Simulation summary

cubic Sc3HfN4 (Pm-3m) by r2SCAN → total magnetic moment per atom 0.00 μB/atom
MgPt2Ga2 (P-3m1) by r²SCAN+rVV10 → total magnetic moment per atom 0.00 μB/atom
double perovskite Sr2FeMoO6 (I4/m) by r2SCAN → total magnetic moment per atom 0.40 μB/atom [experimental value: saturation moment per atom = 0.35 μB (B-site ordered double perovskite, powder, 5 K, SQUID magnetometry)]
rhombohedral Zr10Ni10Cu3Sn4Bi9 (R3) by r2SCAN → total magnetic moment per atom 0.00 μB/atom
tetragonal InTe (I4/mcm) by r²SCAN+rVV10 → total magnetic moment per atom 0.00 μB/atom
orthorhombic BaMgTaN3 (Cmcm) by r2SCAN → total magnetic moment per atom 0.00 μB/atom
Ca2Pd6Al (Fm-3m) by r2SCAN → total magnetic moment per atom 0.00 μB/atom
tetragonal MgIn (I4_1/a) by r2SCAN → total magnetic moment per atom 0.00 μB/atom
BaFe2N2 (Ibam) by r2SCAN → total magnetic moment per atom 0.00 μB/atom
hexagonal CoIrAl6 (P-6m2) by r2SCAN → total magnetic moment per atom 0.00 μB/atom
BaSnP2S6 (P21) by r2SCAN → total magnetic moment per atom 0.00 μB/atom
Li4ON2 (Imm2) by PBEsol → total magnetic moment per atom 0.00 μB/atom
NiAs-type MgTe (P6_3/mmc) by HSEsol → total magnetic moment per atom 0.00 μB/atom
monoclinic Ga2AlV3O12 (C2/m) by r²SCAN+U → total magnetic moment per atom 0.00 μB/atom
tetragonal Ta6Nb4O7 (P4/mmm) by r2SCAN → total magnetic moment per atom 0.00 μB/atom
cubic MnNbTe (F-43m) by r²SCAN+rVV10 → total magnetic moment per atom 0.00 μB/atom